Simulation summary

Q: What does r2SCAN+SOC give for SnSiGeN4 (space group Pm)?
A: The volume per atom is 12.9 A^3/atom.

Q: What does DFT-LDA give for a Bi-for-Nb substitution (site 1 of 2) in trigonal ZrTaNb₂N₄ (space group P3m1, #156) (biaxial ε_∥ = -2.4% on (0001), doping level 1/8) (remark: doubtful)?
A: The unit-cell parameter c is 11.31 Å.

Q: What does PBE+D2 give for the (001) surface of FeSi-type RuSi (space group P213) (7.0 Å film)?
A: The calculated energy band gap is 0.00 eV.
Experiment gives bulk RuSi (P213) a band gap of 0.31 eV (activated resistivity).

Q: What does PBEsol+D3(BJ) give for a neutral vacant Hg site in tetragonal Ba₂CuHgS₄ (space group P4/mmm, #123) (32-atom supercell, elemental reference states) (remark: doubtful: it includes the strain energy of another functional's geometry)?
A: The E_form is 1.55 eV.

Q: What does PET-OMat-S (machine-learned potential) give for a neutral S vacancy in GeS2 (space group I-42d) (24-atom cell, Ge-rich)?
A: The E_form is 0.84 eV.

Q: What does DFT-LDA give for tetragonal Ba₂ZrPbO₆ (space group P4/mmm, #123)?
A: The volume per atom is 14.8 A^3/atom.

Task: estimate the RPBE result for tetragonal KHF₂ (space group I4/mcm, #140).
Answer: formation energy -2.24 eV per atom
Experimentally, it has a formation enthalpy of -927.7 kJ/mol (298.15 K).

Q: What does PBE+D3(BJ) give for monoclinic ordered AlP₀.₇₅As₀.₂₅(010) surface (space group Cm, #8) (film thickness 7.8 Å)?
A: The calculated energy band gap is 1.30 eV.

Q: What does PBE+D3 give for the (010) surface of Hg2ZnTe3 (space group Imm2) (20.6 Å film)?
A: The conduction band minimum below the vacuum level is 4.30 eV.

Q: What does HSE give for TiGe2O6 (space group C2)?
A: The calculated energy band gap is 5.84 eV.

Task: estimate the PET-OMat-S (machine-learned potential) result for the (11-20) surface of AgCuBr2 (space group R3m) (8.4 Å film).
Answer: E_surf 0.03 J/m2

Q: What does HSE give for the (11-20) surface of GaAl3As3Bi (space group R3m) (6.2 Å film)?
A: The calculated energy band gap is 0.58 eV.